We ran PBE+D4 on LuGaO3 in Cm and found that its lowest optical phonon frequency at Γ (imaginary shown as negative) is 66.41 cm-1.
We ran GGA-PBEsol on ordered Ge1.5Si1.5N4 in Pm (+1.5% biaxial strain in the (100) plane) and found that its volume is 11.6 Å3/atom.
We ran PBE+U on LiFeAl10O17 in R3m and found that its unit-cell parameter a is 5.665 Å and its c is 35.26 Å.
When Ca2TiSnO6 in Amm2 is calculated with MACE-MPA-0 (machine-learned potential), the lowest optical phonon frequency at Γ (imaginary shown as negative) is -35.32 cm-1.
We ran PET-OMAD-S (machine-learned potential) on LiAg3O2 in Ibam and found that its volume is 13.6 Å3/atom. In the lab, it shows a volume of 14.10 Å³/atom (diffraction).
When a two-dimensional crystal of BN (boron nitride) is calculated with PW91 (remark: without LO-TO splitting), the highest-frequency Γ mode without LO–TO splitting is 1347 cm-1.
We ran GGA-PBE on HfVS4 in P-3m1 and found that its D(E) averaged from about 0.4 eV below to about 0.4 eV above EF is 0.395 states/eV per atom, its spin polarization near EF is 70.74 % and its largest atomic spin magnetic moment is 1.079 Bohr magnetons.
We ran GGA-PBE on FeCoB2 in Imma and found that its magnetization M is 0.33 μ_B/atom.
We ran PET-OMAD-S (machine-learned potential) on alpha-titanium (+1.5% uniaxial strain along [1-100]) and found that its energy relative to the unstrained structure is 1.352 meV per atom and its uniaxial normal stress (compression negative) is 1.389 GPa.
When TiWNi3Al3 in R3m (+3.6% shear strain between [11-20] and [0001]) is calculated with SevenNet-l3i5 (machine-learned potential), the energy relative to the unstrained structure is 2.084 meV per atom and the shear stress is 1.373 GPa.
When SbGa5P3As3 in P3m1 (at 4.5 GPa) is calculated with GFN1-xTB (tight binding), the volume is 22.6 Å3/atom.
When In2GaAlS6 in P-6m2 (at 0.5 GPa) is calculated with GW (G0W0@PBE), the calculated Eg (direct) is 0.952 eV.